[revPBE0] fluorite CaF₂, +3% biaxial strain in the (110) plane: calculated minimum direct band gap = 10.39 eV [lab value: unstrained CaF2 (fluorite, Fm-3m): smallest direct gap = 11.7 eV (single crystal, Γ15-Γ1 interband transition, above exciton peak, reflection spectra)]
[DFT-HSE06] Sr₂Na₂AsPO₈ (Amm2): calculated minimum direct band gap = 5.518 eV
[M06-SX] B₂PSb (R3m), +2% uniaxial strain along [11-20], other dimensions held: calculated minimum direct band gap = 1.546 eV
[TM] SrAgP (P63/mmc): calculated minimum direct band gap = 0.383 eV
[mBJ] Sr₂Ta₂O₇ (strontium tantalum oxide) (C2/m): calculated minimum direct band gap = 5.980 eV [lab value: Sr2Ta2O7 (Cmcm): band gap = 4.5 eV]
[optB88-vdW] BaMg₂O₃ (barium magnesium oxide) (Immm), +1.6% biaxial strain in the (100) plane: calculated minimum direct band gap = 3.325 eV
[DFT-HSE06] GaBNP (P3m1), at 4 GPa: calculated minimum direct band gap = 1.540 eV
[DFT-r2SCAN] anatase-type ZrO₂: calculated minimum direct band gap = 4.705 eV [lab value: ZrO2 (monoclinic, P21/c): smallest direct gap = 5.3 eV (electron energy loss spectroscopy)]
[DFT-HSE06] Sn3GeO8 (P-4m2), +2% biaxial strain in the (110) plane: calculated minimum direct band gap = 3.082 eV
[DFT-HSE06] InBN₂ (P4̄m2), -1.5% uniaxial strain along [001]: calculated minimum direct band gap = 2.100 eV
[DFT-PBEsol] KBrCl₂ (R3̄m), +3% shear strain between [1-100] and [0001]: calculated minimum direct band gap = 2.671 eV
[SCAN0] LiMgN (lithium magnesium nitride) (F4̄3m): calculated minimum direct band gap = 4.794 eV [lab value: LiMgN (alloy, Fm-3m): band gap = 3.3 eV]
[DFT-HSE06] Li3PSe4 (Pmn21), at 6 GPa: calculated minimum direct band gap = 2.973 eV
[TASK] Ca₂V₂O₇ (calcium vanadium oxide) (P1̄), +2% biaxial strain in the (001) plane: calculated minimum direct band gap = 3.515 eV [lab value: unstrained Ca2V2O7 (P-1): band gap = 2.67 eV (powder, UV-visible absorption edge)]
[DFT-HSE06] Fr₂BaSrF₆ (francium barium strontium fluoride) (Fm3̄m), +2% biaxial strain in the (111) plane, other dimensions held: calculated minimum direct band gap = 7.347 eV, elastic strain energy = 4.727 meV/atom, half-trace of the in-plane stress tensor (compression negative) = 1.502 GPa
[DFT-HSE06] Pb₂Sn₂SeTe₃ (R3̄m): calculated minimum direct band gap = 0.564 eV
[DFT-HSE06] stannite Cu2ZnGeSe4 (I-42m), +1.8% shear strain between [001] and [100]: calculated minimum direct band gap = 0.899 eV, elastic strain energy = 0.907 meV/atom, shear stress = 0.730 GPa [lab value: unstrained Cu2ZnGeSe4 (I-4): band gap = 1.38 eV (powder, diffuse reflectance)]
[HSE03] CoIr₃Sb₄Te₄ (R3), +1.2% biaxial strain in the (0001) plane: calculated minimum direct band gap = 1.244 eV
[HSE06@PBE] GaB₂N₂P (I4̄m2), +2.4% biaxial strain in the (001) plane: calculated minimum direct band gap = 1.956 eV
[CAM-B3LYP] Ag₂InF₅ (silver indium fluoride) (Immm): calculated minimum direct band gap = 5.986 eV
[DFT-PBEsol] CdHgZnSe₃ (cadmium mercury zinc selenide) (Imm2) (remark: doubtful: the gap is so narrow that the bands may be crossed or inverted): calculated minimum direct band gap = 0.051 eV
[DD-r2SCANH] NaLiH4O2BrI (Pm), at 2 GPa: calculated minimum direct band gap = 6.741 eV
[RS-DDH] PbFBr (P4/nmm), on the lattice of PbFCl: calculated minimum direct band gap = 3.888 eV
[DFT (LDA)] CsBi₂F₇ (cesium bismuth fluoride) (Cmmm), at 2.5 GPa: calculated minimum direct band gap = 3.659 eV
[GW (G₀W₀@PBEsol)] Sc₂S₃ (scandium sulfide) (C2/c): calculated minimum direct band gap = 2.401 eV [lab value: Sc2S3 (Fddd): band gap = 2.8 eV]
[PBE0] Pb₂OSe (I4̄2d): calculated minimum direct band gap = 1.331 eV
[DFT-PBEsol] Al5P3As2 (R3m): calculated minimum direct band gap = 2.230 eV
[DFT-HSE06] YPdAs (yttrium palladium arsenide) (F4̄3m), on the lattice of YPdSb: calculated minimum direct band gap = 0.214 eV
[DFT (LDA)] InAl₅Sb₆ (indium aluminum antimonide) (P3m1): calculated minimum direct band gap = 0.535 eV
[DD-PBE0] Zn2CdTeO6 (R3): calculated minimum direct band gap = 3.506 eV
[DFT-r2SCAN] InAsO₄ (I4̄): calculated minimum direct band gap = 3.888 eV
[vdW-DF-cx+U] MgZn₂O₃ (magnesium zinc oxide) (Pmn2₁): calculated minimum direct band gap = 2.066 eV [lab value: MgZn2O3 (alloy, P63mc): band gap = 3.99 eV (film, optical transmission)]